Computed values

| crystal | space group | system | theory | remark | result | measured |
|---|---|---|---|---|---|---|
| CoGa | P2$_{1}$3, #198 | - | HSE | - | computed band gap 0.00 eV | - |
| Al$_{2}$MoPt | P4/mmm, #123 | - | MS2 | - | N(E) within ~0.2 eV of E$_{F}$ 0.683 states/eV per atom; avg. Fermi velocity v$_{F}$ 3.384 10⁵ m/s | - |
| NbTiZn | Imm2, #44 | - | MACE-MPA-0 (machine-learned potential) | doubtful: it relaxed to a cell whose proportions differ from the given one's by over 8%; without LO-TO splitting | top zone-centre optical mode 216 cm^-1 | - |
| NW | Pnma, #62 | - | TPSS | - | atomic volume 10.1 Å3/atom | NW (P-6m2): volume = 10.23 Å³/atom (diffraction) |
| FeGeK$_{2}$Te$_{4}$ | I$\bar{4}$2m, #121 | +0.5% uniaxial strain along [001] | SevenNet-l3i5+D3(BJ) (machine-learned potential) | - | ΔE vs. the undeformed cell 0.082 meV atom⁻¹; uniaxial stress (+ tensile, − compressive) 0.174 GPa | - |
| rhombohedral Hg5SSeTe3 | R3m | - | rev-vdW-DF2 | - | atomic volume 33.6 Å3/atom | - |
| Zr2Pd | Fmmm | - | LDA (VWN) | - | computed band gap 0.00 eV | - |
| MoNb$_{3}$W$_{4}$ | Cm, #8 | +1.5% biaxial strain in the (001) plane | HISS+SOC | - | atomic volume 16.6 Å3/atom | - |
| MgPb$_{2}$Te$_{4}$Zn | R3m, #160 | on the lattice of MgHg2ZnTe4 | TASK | - | computed band gap 1.13 eV | - |
| BCd$_{2}$ | P$\bar{3}$m1, #164 | - | r2SCAN+SOC | - | N(E) within ~0.2 eV of E$_{F}$ 0.284 states/eV per atom | - |
| C$_{3}$GaNSn$_{3}$ | Pm, #6 | - | SevenNet-0 (machine-learned potential) | - | ΔH$_{f}$ 0.54 eV per atom | - |
| AlAs$_{2}$B$_{3}$P$_{2}$ | P3m1, #156 | - | HSE | without LO-TO splitting | top zone-centre optical mode 769 cm^-1 | - |
| Ag$_{2}$Cl$_{3}$HgI | P1, #1 | - | r²SCAN | - | computed lowest direct bandgap 1.780 eV | - |
| PbSe | I4/mmm, #139 | - | LDA | doubtful: the gap is so narrow that the bands may be crossed or inverted | computed band gap 0.04 eV | PbSe (cubic, Fm-3m): band gap = 0.28 eV (298 K) |
| Al$_{4}$SiSnTe$_{2}$ | I$\bar{4}$, #82 | - | PET-OMat-S (machine-learned potential) | - | shear modulus (VRH average) 24.38 GPa; E$_{Hill}$ 62.17 GPa; elastic constant C$_{11}$ 68.62 GPa; elastic constant C$_{12}$ 35.18 GPa; elastic constant C$_{13}$ 34.21 GPa; elastic constant C$_{33}$ 69.77 GPa | - |
| Nb4InC2S | P-6m2 | - | r²SCAN | - | ΔH$_{f}$ -0.77 eV per atom | - |
| Ca$_{3}$S$_{2}$Se | Immm, #71 | - | LDA | - | ΔH$_{f}$ -2.27 eV per atom | - |
| CRuTiV | P$\bar{3}$m1, #164 | - | MACE-MPA-0 (machine-learned potential) | - | bulk modulus B$_{0}$ 218 GPa | - |
| Y2TiIn2 | Immm | - | LDA (VWN) | - | magnetization M 0.25 μB/atom | - |
| BFe$_{6}$Ge$_{2}$ | P$\bar{6}$2m, #189 | - | HSE | - | ΔH$_{f}$ -0.03 eV per atom | - |
| C54 Si$_{2}$Ti | Fddd, #70 | +2.4% uniaxial strain along [100], other dimensions held | HSEsol | - | wavenumber of the lowest-lying optical phonon at the Brillouin zone centre (negative if imaginary) 182.8 cm^-1 | - |
| Zn2GeSiN4 | I-42m | -3% uniaxial strain along [001], other dimensions held | evGW0@r2SCAN | - | computed band gap 3.82 eV | - |
| rock-salt SrS | Fm-3m | - | LDA | - | Poisson's ratio (Voigt–Reuss–Hill average) 0.239; longitudinal sound speed in the polycrystalline material 5.288 km/s; transverse acoustic velocity v$_{T}$ in polycrystalline form 3.097 km/s; θ$_{D}$ from elastic constants 346.4 K | - |
| Hf$_{2}$PtS$_{4}$Se$_{2}$ | C2/m, #12 | - | r2SCAN+D3(BJ) | - | ΔH$_{f}$ -1.33 eV per atom | - |
| Tl2NaInF6 | I4/m | - | LDA | - | atomic volume 15.1 Å3/atom | - |
| In$_{3}$S$_{6}$Sc$_{2}$Y | C2/m, #12 | - | r2SCAN+rVV10 | - | ΔH$_{f}$ -1.61 eV per atom | - |
| AlBiHf | P4/nmm, #129 | - | HSE | - | atomic volume 22.9 Å3/atom | - |
| triclinic ZnGa2SeSTe2 | P1, no. 1 | - | r2SCAN+D3(BJ)-ATM | doubtful: it includes the strain energy of another functional's geometry | ZnGa$_{2}$S$_{2}$Te$_{2}$–ZnGa$_{2}$Se$_{2}$Te$_{2}$ mixing energy (P1 endmembers as reference) 1.142 meV atom⁻¹ | - |
| B2BrI5 | Pm | at 8 GPa | B1WC | - | computed lowest direct bandgap 2.670 eV | - |
| Cd4Hg2S3Te2Se | Cm | - | Stillinger-Weber (force field) | - | shear modulus (VRH average) 25.34 GPa; E$_{Hill}$ 65.67 GPa; highest Γ-point phonon frequency of the simulation cell 349.0 cm^-1; Cd$_{4}$Hg$_{2}$S$_{3}$Te$_{3}$–Cd$_{4}$Hg$_{2}$S$_{3}$Se$_{3}$ mixing energy (Cm endmembers as reference) 9.351 meV atom⁻¹; Poisson's ratio (Voigt–Reuss–Hill average) 0.296; longitudinal sound speed in the polycrystalline material 3.727 km/s | - |
| ZrRuFeSn | F-43m | +2.4% uniaxial strain along [110], other dimensions held | MACE-MPA-0 (machine-learned potential) | without LO-TO splitting | top zone-centre optical mode 191 cm^-1 | - |
| C$_{6}$Si$_{4}$TaTi | P3m1, #156 | - | r²SCAN | doubtful | electrical resistivity at 300 K 181.5 μΩ·cm | - |